Calculated properties

PBE run on Cd3ZnS2TeSe [Pm], 3 + 3 superlattice finished: volume = 27.8 Å³/atom
PBEsol run on cubic Laves phase Ni₂Y finished: volume = 14.7 Å³/atom; vs expt.: volume = 15.36 Å³/atom (diffraction)
PBEsol run on anatase-type zirconia [I4₁/amd] finished: volume = 14.2 Å³/atom; vs expt.: ZrO2 (P21/c): volume = 11.70 Å³/atom (diffraction)
PBEsol+D3(BJ) run on ordered Al₀.₅Ga₀.₅P [P4̄m2], 3/3 superlattice finished: volume = 20.1 Å³/atom
WC run on ordered PdGe₀.₅Si₀.₅ [Pmc2₁] finished: volume = 15.4 Å³/atom
GFN1-xTB (tight binding) run on NiSi2 [Fm-3m] finished: volume = 15.0 Å³/atom; vs expt.: volume = 13.17 Å³/atom (diffraction)
PET-MAD-S 1.6 (machine-learned potential) run on ordered In₀.₅Ga₀.₂₅Al₀.₂₅As₀.₅P₀.₅ [Pmm2], 1/1 superlattice finished: volume = 24.2 Å³/atom
PET-OMat-S (machine-learned potential) run on PdNiAuGe [P3m1] finished: volume = 15.4 Å³/atom
LDA run on ordered Hf₀.₂₅Zr₀.₂₅Ti₀.₅N [Cm], 1/1 superlattice finished: volume = 10.3 Å³/atom
LDA run on Pb4GeCSn2 [P-4m2], 3 + 3 superlattice finished: volume = 28.7 Å³/atom
PET-OMat-S (machine-learned potential) run on FeMnPb₄Se₄Te₂ [P3m1], 2/2 superlattice finished: volume = 27.5 Å³/atom
rigid-ion Morse (force field) run on ordered Ba₀.₅Sr₀.₅TiO₃ [Pmma], 2/2 superlattice finished: volume = 12.4 Å³/atom
BLYP run on Ni₂Pt₂Co₂FeMn [Pmmm], 2/2 superlattice finished: volume = 13.2 Å³/atom
PBEsol run on ordered Hg₀.₅Zn₀.₅Te [P3m1] finished: volume = 31.3 Å³/atom
optB88-vdW run on VWTaTiC₂ [Pm], 1/1 superlattice finished: volume = 12.5 Å³/atom
LDA run on cubic potassium tantalate finished: volume = 12.2 Å³/atom; vs expt.: volume = 12.69 Å³/atom (298 K, diffraction)